Computed values

Crystal	Symmetry	Theory	Result	observed
FeSi-type OsSi	-	LAK	lattice parameter a 4.777 Å	a = 4.727 Å (experimental value quoted from Göransson et al.)
half-Heusler HfPdSn	F-43m	HSE06	lattice parameter a 6.305 Å	a = 6.299 Å (diffraction)
Nb4AlC3	P63/mmc	r²SCAN+D3	lattice parameter a 3.130 Å; lattice parameter c 24.163 Å	a = 3.13, c = 24.12 Å
luberoite (Pt5Se4)	-	r²SCANh	lattice parameter a 6.603 Å; unit-cell edge length b 4.626 Å; lattice parameter c 11.185 Å; unit-cell angle β 101.81 deg	a = 6.577, b = 4.61, c = 11.122 Å (X-ray diffraction, on the paper's own axes)